Simulation summary

HSE06 hybrid DFT run on TaV2C2 [R-3m] finished: volume = 11 Å³ per atom
PET-OMat-S (machine-learned potential) run on Pb5SeTe4 [C2/m], (010) biaxial strain, ε = +1% finished: volume = 35 Å³ per atom
r2SCAN+rVV10 run on TcNiPdSe6 [P312] finished: volume = 20 Å³ per atom
HSEsol run on Rb4CdP2 [R-3m] finished: volume = 39 Å³ per atom
DFT-LDA run on Y2SbAs [P4/mmm] finished: volume = 26 Å³ per atom
HSE06 hybrid DFT run on BaCd2AgZn [Fmm2] finished: volume = 27 Å³ per atom
PET-OMAD-S (machine-learned potential) run on In6GaPAs6 [R3m] finished: volume = 27 Å³ per atom
MACE-MPA-0 (machine-learned potential) run on WZ aluminum arsenide finished: volume = 24 Å³ per atom; vs measured: AlAs (F-43m): volume = 22.67 Å³/atom (diffraction)
r2SCAN meta-GGA run on Nb3Cu2Al [P4/mmm] finished: volume = 15 Å³ per atom
GAM run on Ag6InSn [Fm-3m] finished: volume = 20 Å³ per atom
GGA-PBEsol run on Zn2HfSnO6 [R3] finished: volume = 11 Å³ per atom
r2SCAN+rVV10 run on Mg4IrNiIn2 [P-6m2] finished: volume = 19 Å³ per atom
AM05 run on magnesium germanium nitride [R3m], uniaxial strain ε = +1% along [0001] finished: volume = 12 Å³ per atom
GGA-PBEsol run on SrRu2P2 [I4/mmm] finished: volume = 18 Å³ per atom
GGA-PBEsol run on CdInGaTe2S2 [P1] finished: volume = 28 Å³ per atom
SevenNet-l3i5 (machine-learned potential) run on Lu2O2HF [R3m] finished: volume = 12 Å³ per atom
GGA-PBEsol run on BaLa3 [P4/mmm] finished: volume = 38 Å³ per atom
r2SCAN meta-GGA run on Sc3AgGa5 [P-62m] finished: volume = 18 Å³ per atom
OFR2 run on Li2ZrP2 [P-3m1] finished: volume = 17 Å³ per atom
r2SCAN meta-GGA run on Sr4Zn [I4/mmm] finished: volume = 45 Å³ per atom
GGA-PBEsol run on delafossite silver aluminate [R-3m], (0001) biaxial strain, ε = +1% finished: volume = 11 Å³ per atom; vs measured: unstrained AgAlO2 (P63/mmc): volume = 11.09 Å³/atom (diffraction)
DFT-LDA run on Nb6AlSn [Pm-3] finished: volume = 17 Å³ per atom
PET-MAD-S 1.6 (machine-learned potential) run on L21 YCu2In finished: volume = 18 Å³ per atom; vs measured: volume = 17.98 Å³/atom (diffraction)
MACE-MPA-0+D3(BJ) (machine-learned potential) run on Ba2CuAgCd2S5 [Cm] finished: volume = 23 Å³ per atom
PET-OMat-S (machine-learned potential) run on Au4Ag3 [I4/mmm] finished: volume = 18 Å³ per atom
optB88-vdW run on AgAu [Pmma] finished: volume = 18 Å³ per atom
vdW-DF2 run on Cs3RbCa4As2Sb2 [I4mm] finished: volume = 42 Å³ per atom
GGA-PBEsol run on Ge2Sn3 [R3m], (0001) biaxial strain, ε = +3% finished: volume = 31 Å³ per atom
mBEEF run on KRbI2O6 [Pm] finished: volume = 19 Å³ per atom
GGA-PBEsol run on rhombohedral BiAlO3 [R3c] finished: volume = 11 Å³ per atom
PET-OMat-S (machine-learned potential) run on rock salt strontium oxide, (001) biaxial strain, ε = -0.8% finished: volume = 17 Å³ per atom; vs measured: unstrained SrO (Fm-3m): volume = 17.19 Å³/atom (298 K, diffraction)
DFT-LDA run on Cs2LiAg3F6 [C2] finished: volume = 16 Å³ per atom